DFT results

Within r2SCAN+D3(BJ), InAl3P3As (space group P3m1) (on the lattice of GaAl3P3As) is found to have a calculated Eg (direct) of 2.226 eV.
zinc-blende beryllium telluride (+1.5% axial strain in the [001] direction) was studied in DFT-r2SCAN, where its ρ equals 4.963 g/cm^3, its average distance from each atom to its closest neighbor equals 2.458 angstrom, its shortest bond length from Be to its first coordination sphere equals 2.458 angstrom, its maximum distance from Be to its first-shell neighbors equals 2.458 angstrom and its average lateral strain equals -0.401 %. Experiment gives unstrained BeTe (zincblende, F-43m) a density of 5.09 g/cm³ (calculated (X-ray) density).
Within DFT-r2SCAN, Ba₂IrPdO₆ (space group Fm3̄m, No. 225) (at the lattice parameters of Ba₂IrNiO₆) (remark: doubtful) is found to have an average distance from the Pd site to its 6 nearest neighbors of 2.091 angstrom.
Within PET-OMAD-S (machine-learned potential), Sr₂Au₃Si (space group Pmm2, No. 25) is found to have an enthalpy of formation of -0.65 eV atom⁻¹.
B₂PSb (space group R3m, No. 160) ((0001) biaxial strain, ε = +3%) was studied in DFT-PBEsol, where its cell volume per atom equals 15.4 Å³ per atom.
Li₂Nb₂Se₃Te (space group P3m1, No. 156) was studied in DFT-HSE06 (remark: without LO-TO splitting), where its highest-frequency Γ mode without LO–TO splitting equals 391 cm^-1.
Within PET-MAD-S 1.6 (machine-learned potential), KAuSe2 (space group P4/mbm) (-3% biaxial strain in the (100) plane) is found to have a cell volume per atom of 27.0 Å³ per atom. In experiments on unstrained KAuSe2 (P4/mbm), the volume is 27.16 Å³/atom (diffraction).
CoPt3Ni4 (space group P4/mmm) was studied in MACE-MPA-0 (machine-learned potential), where its single-crystal elastic constant C44 equals 112.8 GPa, its ν (Hill average) equals 0.325, its polycrystalline longitudinal elastic wave velocity vl equals 4.878 km/s, its transverse wave speed cT in a polycrystalline solid equals 2.481 km/s and its elastic-constant Debye temperature TD equals 352.6 K.
Within optB86b-vdW, AlB₃SbAs₃ (space group Cm, No. 8) is found to have an electron band mass of 0.35 m₀.
CaPtGe (space group Imm2, No. 44) was studied in optPBE-vdW, where its D(E) averaged from about 0.2 eV below to about 0.2 eV above EF equals 0.369 states/eV per atom.
BaSrPI (space group R3m, No. 160) was studied in DFT-PBEsol, where its orientationally averaged electronic relative permittivity εr,∞ equals 6.077 and its orientationally averaged refractive index in the long-wavelength limit equals 2.465.
Within rVV10, NbWSeTe₃ (space group P3m1, No. 156) is found to have an incompressibility of 40 GPa.
Ag₂Ga₂S₃Te (space group C2, No. 5) ((010) biaxial strain, ε = -0.75%) was studied in revPBE0, where its calculated Eg (direct) equals 2.623 eV, its E_strained − E_unstrained equals 0.546 meV/atom and its ⟨σ∥⟩ (tension positive) equals -0.485 GPa.
Within DD-PBE0, InGa2P2Sb (space group Imm2) (-0.75% uniaxial strain along [010]) is found to have a calculated Eg (direct) of 0.546 eV.
Within DFT-r2SCAN, RbBeAs (space group P6̄m2, No. 187) (remark: without LO-TO splitting) is found to have a highest-frequency Γ mode without LO–TO splitting of 525 cm^-1.
TaNb₂Au₆Al₃ (space group Cmmm, No. 65) was studied in DFT-PBEsol, where its cell volume per atom equals 16.4 Å³ per atom.
CdCN₂ (cadmium carbodiimide) (space group R3̄m, No. 166) was studied in r2SCAN+D3(BJ), where its calculated Eg equals 2.83 eV.
K2Li2TiSe4 (space group C222) was studied in SCAN+rVV10 (remark: doubtful), where its electron band mass equals 1.63 m₀.
Within DFT (LDA), Nb5Ga (space group P2/m) (-1.5% uniaxial strain along [100]) is found to have a D(E) averaged from about 0.2 eV below to about 0.2 eV above EF of 0.895 states/eV per atom.
In₂Al₂AsSb₃ (space group Pmm2, No. 25) was studied in PET-OMat-S (machine-learned potential) (remark: without LO-TO splitting), where its highest-frequency Γ mode without LO–TO splitting equals 314 cm^-1.
FeNiCo2Ge8 (space group Immm) was studied in OFR2 (remark: doubtful: it includes the strain energy of another functional's geometry), where its enthalpy of formation equals -0.02 eV atom⁻¹.
CsLuSeTe (space group R3m, No. 160) was studied in r2SCAN+D3(BJ)-ATM+SOC, where its harmonic average of the effective mass of holes over crystal directions equals 0.342 m₀.
TaAu₃ (space group Pmmn, No. 59) was studied in AM05, where its D(E) averaged from about 0.2 eV below to about 0.2 eV above EF equals 0.321 states/eV per atom.
Mn2Co3Ga (space group Cmmm) was studied in PET-OMat-S (machine-learned potential), where its lowest zone-centre optic mode frequency (negative when imaginary) equals 111.5 cm^-1.
TaV3Nb2Ru2 (space group Fmmm) was studied in DFT-PBEsol, where its incompressibility equals 232 GPa.
Within SevenNet-0 (machine-learned potential), LiLaS2 (space group P-3m1) is found to have a cell volume per atom of 24.0 Å³ per atom.
Within DFT-PBEsol, Cs₃Ag₃Sb₂ (space group R3̄m, No. 166) is found to have a total (electronic + ionic) dielectric constant of 13.7.
W₃Fe (space group Cmmm, No. 65) was studied in DFT-PBEsol (remark: without LO-TO splitting), where its highest-frequency Γ mode without LO–TO splitting equals 271 cm^-1.
Rb₄HCl₃ (space group Cmmm, No. 65) (at 6 GPa) was studied in M11, where its calculated Eg equals 9.55 eV.
Within MS1, Y2InSi (space group Amm2) is found to have a D(E) averaged from about 0.2 eV below to about 0.2 eV above EF of 0.639 states/eV per atom.
RbNa₄CuO₂Se (space group P4/mmm, No. 123) was studied in HSE12, where its single-crystal elastic constant C13 equals 15.56 GPa, its single-crystal elastic constant C33 equals 88.56 GPa, its single-crystal elastic constant C44 equals 8.28 GPa, its ν (Hill average) equals 0.296, its polycrystalline longitudinal elastic wave velocity vl equals 4.348 km/s and its transverse wave speed cT in a polycrystalline solid equals 2.339 km/s.
Within DFT-r2SCAN, MgCd₂PClI₂ (space group Pm, No. 6) is found to have a calculated Eg (direct) of 1.962 eV.